{"formula": "In5GaP4Sb2", "sg": "Pm", "case": "Sn substituting for In (site 1 of 5), 1 in 10", "xc": "r2SCAN", "remark": "doubtful", "substitutional energy [eV]": 1.22}
{"formula": "AlIn6N7", "sg": "R3m", "case": "Sn substituting for Al, sublattice concentration 1/4", "xc": "GAM", "remark": "doubtful: it includes the strain energy of another functional's geometry", "substitutional energy [eV]": 0.91}
{"formula": "ordered Sn0.375Ge0.25Si0.375", "sg": "Pmm2", "case": "neutral Cu interstitial, 32-atom simulation cell, with respect to the elemental phases", "xc": "SevenNet-l3i5 (machine-learned potential)", "formation energy E_f [eV]": 1.16}
{"formula": "In7GaSe8", "case": "sheet", "xc": "PBEsol", "calculated widest band gap in the vicinity of the Fermi level [eV]": 1.631, "calculated energy separation between the highest filled and lowest empty states [eV]": 1.631}
{"formula": "NiVNb", "sg": "Amm2", "case": "Ta substituting for vanadium (site 1 of 3), sublattice concentration 1/12", "xc": "r2SCAN", "density of states within about 0.4 eV of the Fermi energy [states/eV per atom]": 1.077}
{"formula": "CaMg2Cu4", "case": "(100) film, about 8 Å thick (on the ordered crystal's own axes), with Au for the outermost Cu", "xc": "HSE06", "WF [eV]": 4.15}
{"formula": "Bi2Ge3O9", "sg": "P63/m", "case": "Ir substituting for Bi, sublattice concentration 1/4", "xc": "MACE-MPA-0 (machine-learned potential)", "substitutional energy [eV]": 4.68}
{"formula": "Pb2RuSrO6", "sg": "P21/c", "xc": "SevenNet-l3i5 (machine-learned potential)", "frequency of the lowest Γ-point optical mode (negative values denote imaginary frequencies) [cm⁻¹]": 42.36}
{"formula": "Ga2Se3", "sg": "C2/m", "case": "neutral Se interstitial, 30-atom cell", "observed": "undoped Ga2Se3 (β, Cc): band gap = 1.96 eV (300 K, indirect, electroabsorption)", "xc": "DD-r²SCANH", "calculated widest band gap in the vicinity of the Fermi level [eV]": 1.280, "calculated energy separation between the highest filled and lowest empty states [eV]": 1.280}
{"formula": "Ag2CdSiS3Se", "sg": "Cm", "case": "(010) surface, 3.9 Å film", "xc": "HSE06", "ionization potential (IP) [eV]": 6.17}
{"formula": "Cu2SrO2", "sg": "I41/amd", "observed": "optical gap = 3.34 eV (at an unstated temperature, by spectroscopic ellipsometry, on a polycrystal)", "xc": "PBEsol", "calculated widest band gap in the vicinity of the Fermi level [eV]": 1.758, "calculated energy separation between the highest filled and lowest empty states [eV]": 1.758}
{"formula": "(101)-oriented GaRu4Y5 surface", "sg": "P4/mmm", "case": "13.3 Å thick", "xc": "r2SCAN", "remark": "doubtful", "density of states within about 0.2 eV of the Fermi energy [states/eV per atom]": 0.610}
{"formula": "Al2Mo2TaW3", "sg": "Pmm2", "xc": "HSEsol", "shear sound speed (polycrystalline) [km/s]": 3.322, "Debye temperature ΘD from the average sound velocity [K]": 444.1}
{"formula": "(010)-oriented ZnCd3S3Se surface", "sg": "Cm", "case": "6.1 Å thick", "xc": "HSE06", "surface energy per unit area [J/m2]": 0.35}
{"formula": "Al3Cu2Ti5", "sg": "P-1", "case": "neutral Cu-site vacancy, 30-atom simulation cell, with respect to the elemental phases", "xc": "HSE06", "remark": "doubtful: it includes the strain energy of another functional's geometry", "formation energy E_f [eV]": 1.98}
{"formula": "Ge3Sb2SeTe5", "sg": "Cm", "case": "neutral Ge on the Te site (site 1 of 5), supercell size: 33 atoms", "xc": "r²SCAN+rVV10", "mean radial displacement of the defect's first coordination shell (positive outward) [Å]": -0.233, "maximum atomic displacement in the host lattice [Å]": 0.314}
{"formula": "AcLi3AsP", "sg": "C2/m", "xc": "HSE06", "Debye temperature ΘD from the average sound velocity [K]": 349.9}
{"formula": "(010)-oriented GaIn2P2Sb surface", "sg": "Imm2", "case": "18.8 Å thick", "xc": "r2SCAN", "electron affinity [eV]": 3.83}
{"formula": "ZnLiNaO2", "sg": "P3m1", "case": "K substituting for Na, sublattice concentration 1/9", "xc": "GW (G₀W₀@HSE06)", "calculated widest band gap in the vicinity of the Fermi level [eV]": 4.262, "calculated energy separation between the highest filled and lowest empty states [eV]": 4.262}
{"formula": "keatite (SiO2)", "sg": "P43212", "case": "neutral Si vacancy (site 2 of 2), 36-atom cell, Si-rich", "xc": "PBEsol", "formation energy E_f [eV]": 16.36}
{"formula": "(100)-oriented HgCd4S3Se2 surface", "sg": "Imm2", "case": "8.4 Å thick", "xc": "LDA", "electron affinity [eV]": 4.45}
{"formula": "W7TiO16", "sg": "P1", "xc": "r2SCAN", "calculated electronic band gap [eV]": 0.00}
{"formula": "GeSiO4", "sg": "Pmmm", "case": "neutral O vacancy (next to 3 Si), 48-atom cell", "xc": "HSE06", "calculated widest band gap in the vicinity of the Fermi level [eV]": 3.251, "calculated energy separation between the highest filled and lowest empty states [eV]": 3.251}
{"formula": "(100)-oriented Rb2PBr5 surface", "sg": "I4mm", "case": "15.4 Å thick", "xc": "HSE06", "calculated Eg (direct) [eV]": 3.359}